Simulation summary

1. HfTi2Se6 (No. 12), -0.8% biaxial strain in the (001) plane: DFT (PBEsol) volume 22.8 Å³/atom
2. Cs2KVBr6 (No. 225), no spin: WC energy relative to the ferromagnetic start 827.8 meV per V atom
3. CaCoS2O8 (No. 12): MACE-MPA-0 (machine-learned potential) volume 13.0 Å³/atom
4. CoRhAg14 (No. 65): DFT-LDA net magnetic moment 0.09 μB/atom
5. FeGa (Pm-3m): PET-OMat-S (machine-learned potential) formation energy -0.04 eV/atom
6. Ga7P2As3Sb2 (No. 8), at 2 GPa: HSE06 hybrid DFT calculated band gap 1.09 eV
7. MgHg2Zn2Te5 (C222): r2SCAN meta-GGA calculated band gap 0.75 eV
8. H4MnAs3NS6 (R3), +2.25% biaxial strain in the (0001) plane, other dimensions held: DFT (PBEsol) (remark: doubtful) mean electron effective mass 1.01 m_e
9. Ag3CuSe2 (R32), -0.5% biaxial strain in the (11-20) plane: BEEF-vdW volume 22.6 Å³/atom
10. Mg3Y2Co2 (No. 65): HSE06 hybrid DFT (remark: without LO-TO splitting) highest zone-center phonon frequency 241 cm-1
11. TaV3Pt4 (No. 25): MS0 density of states within about 0.2 eV of the Fermi level 0.688 states/eV per atom
12. indium oxide (No. 12), -1.5% biaxial strain in the (001) plane: r2SCAN meta-GGA volume 12.1 Å³/atom; vs experiment: unstrained In2O3 (R-3c): volume 12.61 Å³/atom (diffraction)
13. ordered Hg0.2Zn0.8S0.4Te0.6 (No. 160), -1% biaxial strain in the (0001) plane: r2SCAN meta-GGA volume 25.7 Å³/atom
14. Ag3HfF7 (No. 8): SevenNet-0 (machine-learned potential) (remark: without LO-TO splitting) highest zone-center phonon frequency 518 cm-1
15. IrGe (No. 194): optB88-vdW formation energy -0.25 eV/atom; vs experiment: IrGe (Pnma): formation enthalpy -66.21 kJ/mol, or -0.3431 eV/atom (direct synthesis calorimetry)
16. Mo5Cu2 (C2/m): r2SCAN meta-GGA lattice constant a 13.04 Å, lattice constant b 2.585 Å, lattice constant c 6.763 Å, density 9.762 g/cm³, mean distance to the nearest neighbour 2.585 Å, β of the conventional cell 115.1 °
17. trigonal selenium, +4.5% uniaxial strain along [11-20]: r2SCAN+D3(BJ) (remark: doubtful) lattice constant a 4.300 Å; vs experiment: unstrained Se (γ, P3121): a = 4.36, c = 4.96 Å
18. calcium metatantalate (No. 123): HSE06+BSE binding energy of the lowest direct exciton 0.443 eV, energy of the lowest bright exciton 3.771 eV, refractive index at 589 nm with excitons 2.272
19. B4PNSb2 (No. 25): AM05 density of states within about 0.2 eV of the Fermi level 0.076 states/eV per atom
20. antimony oxybromide (No. 129), +4.5% biaxial strain in the (001) plane, other dimensions held: r2SCAN+rVV10 calculated smallest direct gap 1.835 eV
21. IrPtNi3Al5 (No. 99): HSE06 hybrid DFT calculated band gap 0.00 eV
22. Mn3S2Te (No. 186): HSE06 hybrid DFT formation energy -0.95 eV/atom
23. ordered Sr0.5Ca0.5PtO3 (No. 12): r2SCAN meta-GGA mean electron effective mass 1.14 m_e
24. BaBiSe2F (No. 129), +1.5% uniaxial strain along [110], other dimensions held: HSE06 hybrid DFT calculated smallest direct gap 1.114 eV, energy relative to the unstrained cell 1.701 meV/atom, uniaxial stress, positive in tension 1.440 GPa
25. GdCu2 (No. 74), -1.5% biaxial strain in the (001) plane: HSEsol calculated band gap 0.00 eV
26. Pd2Si (P-62m), -1% biaxial strain in the (11-20) plane: PET-OMAD-S (machine-learned potential) energy relative to the unstrained cell 1.375 meV/atom, mean in-plane stress, positive in tension -1.610 GPa
27. C7H8O2Se (No. 2): r2SCAN+D3(BJ) mean electron effective mass 2.34 m_e
28. CsNa2PO4 (No. 121), on the lattice of CsNa2VO4: HSE06 hybrid DFT (remark: doubtful) hole mass (harmonic mean over directions) 2.571 m_e
29. YCoGeSi (No. 63): PET-OMat-S (machine-learned potential) bulk modulus 109 GPa
30. CoPt2Pd (No. 123): OFR2 density of states within about 0.2 eV of the Fermi level 1.048 states/eV per atom, mean Fermi velocity 3.958 10⁵ m/s, spin polarisation near the Fermi level -27.43 %, largest spin moment on one atom 2.042 μB
31. YGeTaO6 (No. 149): HSE06 hybrid DFT volume 12.1 Å³/atom
32. AgPd4Sn (No. 216), on the lattice of AgCu4Sn: rMS-RPBEl density of states within about 0.2 eV of the Fermi level 0.515 states/eV per atom